DFT results

| compound | space group | system | measured | functional | remark | result |
|---|---|---|---|---|---|---|
| Co4Al3Si | R3 | (0001) in-plane biaxial strain of +1.6% | - | GGA-PBEsol | - | magnetization M 0.0 μ_B/atom |
| GaAl2As3 | P3m1 | ε_[1-100] = -1.6%, uniaxial | - | GGA-PBEsol | - | hole effective mass mh* harmonically averaged over directions 0.168 m_0; elastic strain energy 2.024 meV per atom; stress along the uniaxial loading direction (positive for tension) -1.723 GPa |
| La4P2Se3 | P-6m2 | on the lattice of La4P2S3 | - | GGA-PBE | - | calculated energy band gap 0.0 eV |
| ordered Sn0.125Si0.875 | Pmm2 | fixed GeSi7 cell | - | HSE06 | - | calculated energy band gap 0.7 eV |
| LaBiAl2O6 | P-3m1 | on the lattice of LaYAl2O6 | - | GGA-PBEsol | - | hole effective mass mh* harmonically averaged over directions 1.923 m_0 |
| RhPt2 | P-3m1 | +0.75% biaxial strain in the (0001) plane | - | GGA-PBE | - | D(E) averaged from about 0.2 eV below to about 0.2 eV above EF 1.921 states/eV per atom; ⟨vF⟩ 3.518 10⁵ m/s; elastic strain energy 1.744 meV per atom; half-trace of the in-plane stress tensor (compression negative) 2.781 GPa |
| WReO6 | P4/mmm | (110) in-plane biaxial strain of +3% | - | GGA-PBEsol | - | calculated energy band gap 0.0 eV |
| TiTaAl2 | Pmmm | - | - | GGA-PBEsol | - | a-axis lattice constant 2.813 angstrom; b 4.071 angstrom; c-axis lattice parameter 5.601 angstrom; calculated density 7.321 g/cc; mean nearest-neighbour distance 2.791 angstrom; shortest Al–neighbor distance in the first coordination shell 2.781 angstrom |
| Pb2TiSnO6 | I4/m | (110) in-plane biaxial strain of -0.5% | - | LDA | - | a-axis lattice constant 5.567 angstrom; c-axis lattice parameter 7.973 angstrom; calculated density 9.101 g/cc; mean nearest-neighbour distance 2.079 angstrom; shortest O–neighbor distance in the first coordination shell 1.934 angstrom; longest O bond length in the first coordination shell 2.052 angstrom |
| rock-salt AgCl | Fm-3m | initial structure: P21/m | formation enthalpy = -127 kJ/mol (cubic, 293 K) | GGA-PBE | - | enthalpy of formation -0.5 eV/atom |
| ordered In0.25Ga0.75Sb0.75As0.25 | P3m1 | - | - | GGA-PBEsol | - | D(E) averaged from about 0.2 eV below to about 0.2 eV above EF 0.067 states/eV per atom |
| FeCoPtNi | Pmmm | - | Fe0.25Co0.25Ni0.25Pt0.25 (alloy, Fm-3m): saturation moment per atom = 1.464 μB (magnetization isotherm at 50 K) | r²SCAN | - | magnetization M 1.5 μ_B/atom |
| Ru2PdNiSi2 | P-6m2 | - | - | MACE-MPA-0 (machine-learned potential) | - | enthalpy of formation -0.3 eV/atom |
| fcc Pd | - | - | bulk modulus = 189 GPa (fcc, 293 K, adiabatic) | MACE-MPA-0 (machine-learned potential) | - | K0 141 GPa |
| PbZnS2 | R-3m | (0001) in-plane biaxial strain of -1.5% | - | rev-vdW-DF2 | - | a-axis lattice constant 3.866 angstrom; c-axis lattice parameter 46.65 angstrom; calculated density 5.555 g/cc; mean nearest-neighbour distance 2.493 angstrom; shortest Pb–neighbor distance in the first coordination shell 2.678 angstrom; longest Pb bond length in the first coordination shell 2.678 angstrom |
| Fe2CoNiB4 | Pm | [001], [010] shear strain component = +3.6% | - | GGA-PBEsol | - | magnetization M 0.1 μ_B/atom |
| Mg2Cu5 | I4/mmm | - | - | PET-MAD-S 1.6 (machine-learned potential) | - | K0 87 GPa |
| LaFe3O6 | P3m1 | - | - | MACE-MPA-0 (machine-learned potential) | not the ground state; doubtful: it relaxed to a cell whose proportions differ from the given one's by over 8% | mean atomic volume 13 A^3/atom |
| Ca6PAsCl6 | P4/mmm | - | - | GGA-PBEsol | - | enthalpy of formation -2.1 eV/atom |
| HfTaV4 | R-3m | - | - | GGA-PBE | - | mean atomic volume 16 A^3/atom |
| ordered Mg0.75Zn0.25O | Imm2 | ε_[100] = +1%, uniaxial | - | MACE-MPA-0 (machine-learned potential) | - | mean atomic volume 11 A^3/atom |
| Sr4ScNbO8 | C2/m | ε_[010] = +1%, uniaxial | - | GGA-PBE | - | calculated direct gap Eg,dir 2.389 eV |
| 4H diamond (C) | - | - | C (lonsdaleite (hexagonal diamond), P63/mmc): density = 3.51 g/cm³ (calculated density) | r²SCAN | - | a-axis lattice constant 2.512 angstrom; c-axis lattice parameter 8.287 angstrom; calculated density 3.523 g/cc; mean nearest-neighbour distance 1.540 angstrom; closest interatomic contact involving carbon 1.540 angstrom |
| Zn3Bi | I4/mmm | on the lattice of Zn3Sn | - | AM05 | - | calculated energy band gap 0.0 eV |
| Ti2HgC2 | P4mm | ε_[110] = -0.75%, uniaxial | - | GGA-PBE | - | mean atomic volume 17 A^3/atom |
| CoNi2Ag3 | Cm | - | - | GGA-PBEsol | doubtful | D(E) averaged from about 0.2 eV below to about 0.2 eV above EF 1.435 states/eV per atom |
| ScAlSi2O7 | C2 | - | - | GGA-PBE | - | electron effective mass 1.77 m_0 |
| ordered Hf0.25Zr0.75O2 | Immm | - | - | LDA | doubtful: it includes the strain energy of another functional's geometry | enthalpy of formation -3.8 eV/atom |
| GaAlN2 | P3m1 | +1.5% uniaxial strain along [1-100] | - | GGA-PBEsol | - | mean transverse strain ε_trans -0.362 % |
| ordered In0.25Ga0.5Al0.25P | Amm2 | (100) in-plane biaxial strain of -2% | - | GGA-PBEsol | - | a-axis lattice constant 3.979 angstrom; b 7.691 angstrom; c-axis lattice parameter 10.92 angstrom; calculated density 4.027 g/cc; mean nearest-neighbour distance 2.352 angstrom; shortest Al–neighbor distance in the first coordination shell 2.347 angstrom |
| ZnCl2 | R-3m | - | - | PBE+D3(BJ) | - | calculated direct gap Eg,dir 4.298 eV |
| ordered In0.75Al0.25N | P3m1 | - | - | GGA-PBEsol | doubtful: the gap is so narrow that the bands may be inverted | electron effective mass 0.05 m_0 |